Simulation summary

| formula | space group | case | theory | remark | result | experiment |
|---|---|---|---|---|---|---|
| orthorhombic germanium monosulfide | - | [010] axis strained uniaxially by -1% | HSE06@PBE | - | theoretical direct band gap 1.750 eV | unstrained GeS (Pnma): smallest direct gap = 1.6 eV (single crystal, room-temperature absorption) |
| germanium antimonide | No. 225 | +3% (001) biaxial strain, out-of-plane dimension fixed | r2SCAN meta-GGA | - | theoretical band gap 0.00 eV | - |
| Al2 Br8 K1 Rb1 | No. 65 | - | rVV10 | - | formation energy from the elements -1.47 eV/atom | - |
| Au1 Ni1 Pd1 Sn1 | No. 156 | - | DFT (PBE) | - | DOS within ~0.2 eV of EF 0.527 states/eV per atom; mean carrier speed at the Fermi energy 4.681 10⁵ m/s | - |
| Ge4 Ni3 Pt1 | No. 6 | +1% (100) biaxial strain, out-of-plane dimension fixed | DFT (PBE) | - | DOS within ~0.2 eV of EF 0.374 states/eV per atom; strain energy 2.565 meV/atom; average in-plane normal stress (+ tensile, − compressive) 2.652 GPa | - |
| ZrPtP2I2 | Pm | - | vdW-DF-cx | doubtful: it includes the strain energy of another functional's geometry | formation energy from the elements -0.65 eV/atom | - |
| Fe3 Ni4 Pt1 | No. 166 | - | DFT (PBEsol) | - | formation energy from the elements -0.05 eV/atom | - |
| thallium iodide | - | 2D sheet, under an in-plane biaxial strain of +4.5% | r2SCAN meta-GGA | - | electron affinity 2.45 eV | - |
| Ga1 In1 N1 Sb1 | No. 160 | - | SevenNet-l3i5 (machine-learned potential) | - | cell volume per atom 22.5 Å^3/atom | - |
| Al5 Co1 W2 | No. 123 | - | MACE-MPA-0 (machine-learned potential) | - | formation energy from the elements -0.10 eV/atom | - |
| Cs4 F12 Ni3 Pb1 | No. 166 | - | PBE+U | - | highest spin moment of any atom 1.830 Bohr magnetons | - |
| Ba1 Ni1 Tl4 | No. 51 | - | DFT (PBE) | - | formation energy from the elements -0.12 eV/atom | - |
| 2H-SiC | P63mc | +0.75% biaxial strain in the (10-10) plane | DFT (PBEsol) | - | c-axis length 5.088 angstrom; calculated density 3.174 g/cm³; avg. NN distance rNN 1.887 angstrom; minimum distance from Si to its nearest neighbors 1.887 angstrom; distance from silicon to the furthest atom in its first coordination sphere 1.910 angstrom; out-of-plane strain ε⊥ for the (10-10) orientation -0.242 % | unstrained SiC (2H wurtzite, P63mc): density = 3.2 g/cm³ (single crystal, X-ray density, X-ray diffraction); unstrained SiC (α, hexagonal, P63mc): a = 3.082, c = 5.039 Å |
| Co3 N1 Pb1 | No. 221 | - | DFT (PBEsol) | - | calculated density 11.50 g/cm³; avg. NN distance rNN 2.089 angstrom; lattice parameter a 3.859 angstrom; mean distance between the lead site and the 12 closest atoms 2.729 angstrom | - |
| Ni2CuSn | F-43m | - | DFT (PBE) | - | lattice parameter a 6.005 angstrom; calculated density 9.193 g/cm³; avg. NN distance rNN 2.600 angstrom | - |
| Ge4 Se3 Te1 | No. 6 | -2% biaxial strain parallel to (001) | vdW-DF-cx | - | cell volume per atom 24.0 Å^3/atom | - |
| Cr1 Mg2 O8 Se1 | No. 38 | at the lattice parameters of Mg2CrWO8 | DFT (PBEsol) | doubtful | hole conductivity effective mass (directional harmonic mean) 2.116 m₀ | - |
| CuCdC2O6 | R-3 | - | WC | - | total magnetic moment per atom 0.10 μ_B/atom | - |
| GeSi2O6 | C2 | -4.5% biaxial strain in the (001) plane, other dimensions held | PBE+D3 | doubtful | hole conductivity effective mass (directional harmonic mean) 2.529 m₀ | - |
| alpha-silicon nitride | - | +1% (0001) biaxial strain, out-of-plane dimension fixed | DFT (PBE) | - | theoretical band gap 4.54 eV | unstrained Si3N4 (P31c): optical gap = 5.6 eV (powder, diffuse reflectance edge) |
| Ca2 O5 Zn3 | No. 160 | - | MACE-MPA-0 (machine-learned potential) | - | elastic stiffness coefficient c44 8.37 GPa; Poisson's ratio νH in the Hill approximation 0.404; longitudinal wave speed cL in a polycrystal 5.432 km s⁻¹; transverse sound velocity vt of the polycrystalline aggregate 2.185 km s⁻¹; Debye temperature (elastic) 301.2 K | - |
| Hf1 O5 W1 | No. 107 | - | DFT (PBE) | - | cell volume per atom 19.7 Å^3/atom | - |
| TiGeSi4N8 | F-43m | - | DFT (PBE) | doubtful | hole conductivity effective mass (directional harmonic mean) 1.217 m₀ | - |
| Ga4 S1 Se2 Te1 | No. 156 | - | HSE06@PBE | - | theoretical direct band gap 1.208 eV | - |
| Hf1 O6 Sn1 Zn2 | No. 146 | -0.8% biaxial strain parallel to (11-20) | DFT (PBEsol) | - | average electron effective mass 0.29 m₀ | - |
| B4 V1 Y1 | No. 47 | - | DFT (PBEsol) | - | cell volume per atom 9.7 Å^3/atom | - |
| Al1 In1 P1 Sb1 | No. 25 | -1% biaxial strain parallel to (001) | revPBE+D3(BJ) | without LO-TO splitting | maximum zone-center phonon frequency (no LO-TO splitting) 395 1/cm | - |
| niobium | - | +1.5% biaxial strain parallel to (001) | DFT (PBE) | - | DOS within ~0.2 eV of EF 1.560 states/eV per atom; mean carrier speed at the Fermi energy 5.357 10⁵ m/s; strain energy 5.514 meV/atom; average in-plane normal stress (+ tensile, − compressive) 2.930 GPa | - |
| purpurite (manganese(III) phosphate) | - | - | r2SCAN meta-GGA | - | highest spin moment of any atom 3.780 Bohr magnetons | - |
| Mo1 Re1 S2 Te2 | No. 156 | [0001] axis strained uniaxially by +1.6% | vdW-DF2 | - | DOS within ~0.2 eV of EF 0.450 states/eV per atom | - |
| Nb1 Se2 Sn1 Te2 | - | 2D sheet, under an in-plane biaxial strain of +4.8% | MS2 | - | DOS within ~0.2 eV of EF 0.442 states/eV per atom | - |
| Ga2 In1 N4 Y1 | No. 160 | - | PET-MAD-S 1.6 (machine-learned potential) | - | formation energy from the elements -0.49 eV/atom | - |